Computed values

| compound | space group | case | theory | remark | result | lab value |
|---|---|---|---|---|---|---|
| Rb2BaZnF6 | P4/mmm | - | LDA | doubtful | hole effective mass (harmonic mean over directions) 0.821 mₑ | - |
| HgZn4S3Se2 | Cm | (0001)-plane biaxial strain: +2% | PET-MAD-S 1.6 (machine-learned potential) | - | E_strain 6.318 meV atom⁻¹; average in-plane stress (tensile positive) 2.226 GPa | - |
| tetragonal barium titanium oxide | - | - | PBE | - | frequency of the lowest Γ-point optical mode (negative values denote imaginary frequencies) -131.3 1/cm; average ε_∞ 5.824; long-wavelength index of refraction (isotropic average) 2.413; linear birefringence (e-ray index minus o-ray index) -0.223 | electronic permittivity = 5.3 (tetragonal perovskite, single crystal, ellipsometry), refractive index = 2.365 (at 546 nm), size of the birefringence = 0.07 (single crystal) |
| intermetallic TiNi3 | Pm-3m | constrained to the TiPt3 lattice | r2SCAN | - | net spin moment 0.00 μB/atom | - |
| Mg2TiGeO6 | R3 | external pressure of 10 GPa | r2SCAN | - | effective mass of electrons 1.71 mₑ | - |
| corundum-type dititanium trioxide | R-3c | - | LDA | - | mean atomic volume 9.9 A^3/atom | volume = 10.53 Å³/atom (diffraction) |
| MoSiC2 | P3m1 | - | MACE-MPA-0 (machine-learned potential) | without LO-TO splitting | highest-frequency Γ mode without LO–TO splitting 711 1/cm | - |
| germanium(II) fluoride | Pnma | -1.5% strain applied along the [010] axis | rev-vdW-DF2 | - | E_strain 0.769 meV atom⁻¹; uniaxial stress σ (positive in tension) -0.763 GPa | - |